G₀W₀@PBE gives sperrylite (platinum diarsenide) (on the r2SCAN structure) a calculated minimum direct energy gap of 1.08 eV.
GW (G₀W₀@r2SCAN) gives SrCu2GeSe4 (Ama2) a calculated minimum direct energy gap of 1.90 eV, a quasiparticle renormalization factor Z at the VBM of 0.71, a renormalisation factor Z at the conduction-band minimum of 0.77, a calculated SOC-corrected band gap of 1.76 eV and a calculated lowest direct bandgap including spin-orbit interaction of 1.90 eV.
GW (G₀W₀@r2SCAN) predicts that Hf2Pd2AlBi (I-42d) has a calculated minimum direct energy gap of 0.51 eV, a calculated SOC-corrected band gap of 0.50 eV and a calculated lowest direct bandgap including spin-orbit interaction of 0.50 eV.
In experiments on CuAl0.5Ga0.5Se2 (alloy), the band gap is 2.21 eV (single crystal, 10 K, from A exciton series, wavelength-modulated reflectivity). GW (G₀W₀@r2SCAN) predicts that Cu2GaAlSe4 (I-4) has a calculated minimum direct energy gap of 1.86 eV, a calculated SOC-corrected band gap of 1.84 eV and a calculated lowest direct bandgap including spin-orbit interaction of 1.84 eV.
Experimentally, FeP4 (monoclinic, P21/c) has a band gap of 0.32 eV (300 K, thermal gap, twice the resistivity activation energy, resistivity vs temperature). GW (G₀W₀@r2SCAN) gives high-pressure orthorhombic iron tetraphosphide a calculated minimum direct energy gap of 1.47 eV, a quasiparticle renormalization factor Z at the VBM of 0.71 and a renormalisation factor Z at the conduction-band minimum of 0.74.
G₀W₀@r2SCAN, plus r2SCAN's shift by spin-orbit coupling gives kesterite copper zinc tin sulfide (on the r2SCAN structure) a calculated minimum direct energy gap of 1.17 eV.
GW (G₀W₀@r2SCAN) gives sodium octafluoroprotactinate(V) (I4/mmm) a calculated minimum direct energy gap of 8.96 eV, a calculated SOC-corrected band gap of 8.72 eV and a calculated lowest direct bandgap including spin-orbit interaction of 8.74 eV.
GW (G₀W₀@r2SCAN) gives Cu2SiSe3 (Cc) a calculated minimum direct energy gap of 1.36 eV, a calculated SOC-corrected band gap of 1.34 eV and a calculated lowest direct bandgap including spin-orbit interaction of 1.34 eV.
HSE06 gives Ba2TiO3F (P4/nmm) a calculated minimum direct energy gap of 1.70 eV.
r²SCAN predicts that Na6CuF12 (R-3) has a calculated minimum direct energy gap of 1.23 eV.
G₀W₀@PBE gives cesium silver antimony chloride double perovskite (Fm-3m) (on the r2SCAN+rVV10 structure) a calculated minimum direct energy gap of 3.76 eV.
HSE06 predicts that K2Fe2Br7 (P-1) has a calculated minimum direct energy gap of 2.10 eV.
When Sn3N4 (Fd-3m) is measured, the band gap is 1.55 eV (γ, spinel). LAK gives spinel tin(IV) nitride (Fd-3m) a calculated minimum direct energy gap of 1.04 eV.
HSE06 gives Cs8Br3Cl4 (C2/m) a calculated minimum direct energy gap of 0.79 eV.
HSE06 gives Li3PbMnO6 (P1) a calculated minimum direct energy gap of 1.39 eV and a calculated SOC-corrected band gap of 1.37 eV.
G₀W₀@r2SCAN gives Ruddlesden-Popper Sr2TiO4 (I4/mmm) (on the r2SCAN structure) a calculated minimum direct energy gap of 4.08 eV.
HSE06 gives K2Ce2HfS6 (C2/m) a calculated minimum direct energy gap of 2.81 eV.
When ThOTe (P4/nmm) is measured, the optical gap is 1.45 eV (at an unstated temperature, by optical absorption, on a single crystal). G₀W₀@r2SCAN, plus r2SCAN's shift by spin-orbit coupling gives ThOTe (P4/nmm) (on the r2SCAN structure) (remark: it relaxed far from the starting structure) a calculated minimum direct energy gap of 1.49 eV.
As measured, ZrNiSn (F-43m) has a smallest direct gap of 1.0 eV (half-Heusler, single crystal, optical reflectivity with Kramers-Kronig analysis). G₀W₀@r2SCAN, plus r2SCAN's shift by spin-orbit coupling gives half-Heusler zirconium nickel tin (on the r2SCAN structure) a calculated minimum direct energy gap of 1.17 eV.
Experimentally, BiMnO3 (C2/c) has a band gap of 0.9 eV (monoclinic distorted perovskite, powder, soft X-ray emission and absorption). PBE0 predicts that monoclinic bismuth manganite (C2/c) has a calculated minimum direct energy gap of 2.98 eV.
G₀W₀@PBE predicts that calcium metavanadate (C2/m) (on the r2SCAN structure) has a calculated minimum direct energy gap of 4.94 eV.
GW (G₀W₀@r2SCAN) predicts that KCuS (Pnma) has a calculated minimum direct energy gap of 3.54 eV, a calculated SOC-corrected band gap of 3.50 eV and a calculated lowest direct bandgap including spin-orbit interaction of 3.53 eV.
GW (G₀W₀@r2SCAN) gives lanthanum disilicate (P1) a calculated minimum direct energy gap of 7.13 eV, a calculated SOC-corrected band gap of 7.12 eV and a calculated lowest direct bandgap including spin-orbit interaction of 7.12 eV.
HSE06 predicts that Rb8I4Br3 (C2/m) has a calculated minimum direct energy gap of 0.81 eV and a calculated SOC-corrected band gap of 0.61 eV.